Comparing methods with experiment: volume

KEuP4O12 (P21/c). Calculations give 13.57 Å³/atom with r²SCAN. Experiment gives 13.45 Å³/atom (296 K, diffraction).

TlAlF4 (P4/mmm). Calculations give 14 Å³/atom with PBEsol, 13.3 Å³/atom with LDA and 13.99 Å³/atom with r²SCAN. Experiment gives 14.36 Å³/atom (diffraction) and 14.23 Å³/atom (diffraction).

Na2MnGe2Se6 (I4/mcm). Calculations give 28.17 Å³/atom with PBE0, 23.76 Å³/atom with LDA and 25.31 Å³/atom with PBEsol. In the lab it is 26.19 Å³/atom (153 K, diffraction).

MoAlB (Cmcm). Calculations give 12.3 Å³/atom with PBE. In the lab it is 11.61 Å³/atom (diffraction).

C4H14Br4N2Pb (P-1). Calculations give 12.93 Å³/atom with r2SCAN+rVV10. In the lab it is 13.11 Å³/atom (173 K, diffraction).

Cs3CeF6 (Fm-3m). Calculations give 26.3 Å³/atom with r²SCAN, 26.35 Å³/atom with r2SCAN+U and 27.35 Å³/atom with PBE. In the lab it is 24.48 Å³/atom (diffraction).

Zr(SO4)2 (Pnma). Calculations give 11.59 Å³/atom with r2SCAN+rVV10 and 11.77 Å³/atom with r²SCAN. In the lab it is 11.60 Å³/atom (diffraction).

C2H12B2N2 (P21/c). Calculations give 7.275 Å³/atom with PET-MAD-S 1.6+D3(BJ) (machine-learned potential), 6.481 Å³/atom with LDA and 8.23 Å³/atom with BEEF-vdW. In the lab it is 7.55 Å³/atom (100 K, diffraction).